First-principles data

We ran HSE06 on KLiWO4 (I-4) and found that its calculated minimum vertical band gap is 6.655 eV.
We ran r2SCAN on Ca2SSe (P4/mmm) and found that its calculated minimum vertical band gap is 2.650 eV.
We ran PBE0 on tetragonal Al3Ga2N5 (I4/mmm) (external pressure of 8 GPa) and found that its calculated minimum vertical band gap is 5.324 eV. Measurements on Al0.6Ga0.4N (alloy, wurtzite, P63mc) find a band gap of 4.72 eV (film, 295 K, optical transmission).
We ran HSE06 on tetragonal Cu2HgS4Ti (I-42m) and found that its calculated minimum vertical band gap is 1.468 eV.
We ran HSE06 on triclinic In5Sb3SnTe (P1) (-1.2% axial strain in the [010] direction) and found that its calculated minimum vertical band gap is 0.254 eV.
When Tl2MoO2S2 (C2/c) (on the lattice of K2MoO2S2) is calculated with HSE12s, the calculated minimum vertical band gap is 2.772 eV.
When trigonal CdS (P3_221) is calculated with B3LYP, the calculated minimum vertical band gap is 2.446 eV. Experimentally, CdS (hexagonal, P63mc) has a band gap of 2.42 eV.
When orthorhombic Li2PbS3 (Imm2) is calculated with PBEsol, the calculated minimum vertical band gap is 0.985 eV.
When orthorhombic Ga3N4Y (Pmm2) (at the lattice parameters of InGa3N4) is calculated with LDA, the calculated minimum vertical band gap is 2.020 eV.
We ran HSE06 on Mg2ZnO3 (Immm) (+2.4% shear strain between [010] and [100]) and found that its calculated minimum vertical band gap is 5.269 eV.
When rhombohedral Al3CuGaInO8 (R3m) is calculated with M06, the calculated minimum vertical band gap is 2.186 eV.
When orthorhombic Ga2MgS4 (Cmcm) is calculated with HSE06, the calculated minimum vertical band gap is 1.278 eV and the harmonic mean of the directional hole effective masses is 0.567 m0.
We ran HSE06 on thortveitite-type Ge2O7Sc2 ((100)-plane biaxial strain: +3%) and found that its calculated minimum vertical band gap is 6.104 eV.
When orthorhombic As3CsHgZn3 (Pmm2) is calculated with TASK (remark: doubtful: the gap is so narrow that the bands may be crossed or inverted), the calculated minimum vertical band gap is 0.117 eV.
We ran WC on tetragonal BaCu2Se2 (I4/mmm) and found that its calculated minimum vertical band gap is 0.225 eV. In experiments on BaCu2Se2 (Pnma), the band gap is 1.63 eV (diffuse reflectance).
We ran TASK on trigonal AlInN2 (P3m1) (external pressure of 7.5 GPa) and found that its calculated minimum vertical band gap is 2.018 eV. As measured, Al0.5In0.5N (alloy, wurtzite, P63mc) has an optical gap of 2.56 eV (film, sputtered on sapphire, degenerate n-type 10^20-10^21 cm-3, Burstein-Moss shifted).
We ran DD-r2SCANH on monoclinic BaCdCl2O2Pb (Cm) (at the lattice parameters of SrPbCdO2Cl2) and found that its calculated minimum vertical band gap is 4.887 eV.
We ran OFR2 on CaGeO3 perovskite (Pnma) ((100)-plane biaxial strain: -0.75%) and found that its calculated minimum vertical band gap is 2.574 eV.
We ran HISS on Cu2ZnSiSeSTe2 (Cm) and found that its calculated minimum vertical band gap is 1.401 eV.
When tetragonal AuLa2LiO2Se2 (P-4m2) ((001)-plane biaxial strain: +2.4%) is calculated with revPBE0, the calculated minimum vertical band gap is 2.828 eV.
We ran DD-r2SCANH+SOC on WSe2 (R3m) (on the lattice of WS2) and found that its calculated minimum vertical band gap is 1.943 eV. Measurements on unstrained WSe2 (2H, P63/mmc) find a smallest direct gap of 1.78 eV (single crystal, 117 K, A exciton series limit, n = 2 to 5, thickness above 200 nm, exciton absorption series).
We ran HISS on monoclinic Cd2P3SbSn2 (C2) ((010)-plane biaxial strain: +3%) and found that its calculated minimum vertical band gap is 0.935 eV, its E(ε) − E(0) is 12.95 meV per atom and its average in-plane stress (tensile positive) is 2.481 GPa.
When monoclinic Cs2Pb2Se4Sr (C2/m) is calculated with vdW-DF-cx, the calculated minimum vertical band gap is 1.143 eV.
When BeGeN2 (I-42d) (+0.8% biaxial strain in the (100) plane) is calculated with HSE06, the calculated minimum vertical band gap is 4.522 eV. When unstrained BeGeN2 (Pmc21) is measured, the band gap is 4.9 eV (powder, diffuse reflectance).
We ran PBEsol on BaTiO3 (R-3) and found that its calculated minimum vertical band gap is 3.626 eV. In experiments on BaTiO3 (tetragonal, P4mm), the smallest direct gap is 3.05 eV (single crystal, 298 K, from k^2 extrapolation, optical absorption edge).
When trigonal Cd3HgSTe3 (P3m1) (-1.5% axial strain along [11-20] at fixed cross-section) is calculated with HSE06, the calculated minimum vertical band gap is 0.341 eV.
When h-BN (shear strain of +1.5% between the [0001] and [1-100] directions) is calculated with GFN1-xTB (tight binding), the calculated minimum vertical band gap is 4.000 eV. Experiment gives BN (hexagonal (layered), P63/mmc) a smallest direct gap of 6.42 eV (film, 300 K, photocurrent excitation spectroscopy).
We ran PBEsol on monoclinic Ga2S3SeTl2 (Cm) and found that its calculated minimum vertical band gap is 1.645 eV.
When B4P2AsSb (P3m1) is calculated with CAM-B3LYP, the calculated minimum vertical band gap is 4.965 eV.
We ran DSH on monoclinic S5SeSr6 (C2/m) ((001)-plane biaxial strain: +0.75%) and found that its calculated minimum vertical band gap is 4.702 eV.
When monoclinic GeO7Sc2Si (Cm) ((001)-plane biaxial strain: -1.5%) is calculated with r2SCAN+D3(BJ)-ATM, the calculated minimum vertical band gap is 5.259 eV.
When tetragonal GeRb2Se4Zn (I-42m) ((100)-plane biaxial strain: -3%) is calculated with r2SCAN, the calculated minimum vertical band gap is 2.433 eV.